DFT results

optPBE-vdW run on CuMg₂O₆Rh in R3 (remark: doubtful: it includes the strain energy of another functional's geometry) finished: E_f = -1.59 eV per atom
vdW-DF-cx run on BaCu₂Sn₂Y in P-3m1 finished: average DOS within approximately ±0.2 eV of the Fermi level = 0.443 states/eV per atom
LDA run on open-framework silicon (Si24) in Cmcm, uniaxial strain ∥ [001]: -0.8% finished: electron band mass = 0.27 m₀ [measured: unstrained Si (Fd-3m): electron mass 0.26 mₑ (a conductivity mass)]
SevenNet-l3i5 (machine-learned potential) run on KCoF3 in P4/mmm, +0.75% uniaxial strain along [001] finished: volume per atom = 13.8 Å³ per atom [measured: unstrained KCoF3 (Pm-3m): volume 13.49 Å³/atom (diffraction)]
r2SCAN run on Ag₂Au₅V in I4/mmm finished: volume per atom = 17.2 Å³ per atom
PBEsol run on vanadium(III) sulfide in R-3c finished: E_f = -1.03 eV per atom
r²SCANh run on Li₂NaP₂Y in P-3m1, cell parameters taken from NaLi₂AcP₂ finished: calculated band gap = 1.34 eV
MGGAC run on Bi₃S₂SbTe₄ in R3m, biaxially strained by -3.6% in the (0001) plane, cell otherwise fixed finished: calculated lowest direct band-gap energy E_dir = 1.202 eV
rSCAN run on WAu5 in P-62m (remark: doubtful: it includes the strain energy of another functional's geometry) finished: E_f = 0.32 eV per atom
PBEsol run on AgCo in R-3m, ↑↓↑↓ spin stacking of (11-20) planes finished: magnetization M = 0.00 μB per atom
HSE06 run on GeO2 in C2/m (remark: doubtful) finished: reciprocal of the direction-averaged inverse hole effective mass = 3.467 m₀
GLLB-SC run on As₃B₇Sb₄ in R3, -1.2% isotropic strain within the (0001) plane finished: reciprocal of the direction-averaged inverse hole effective mass = 0.236 m₀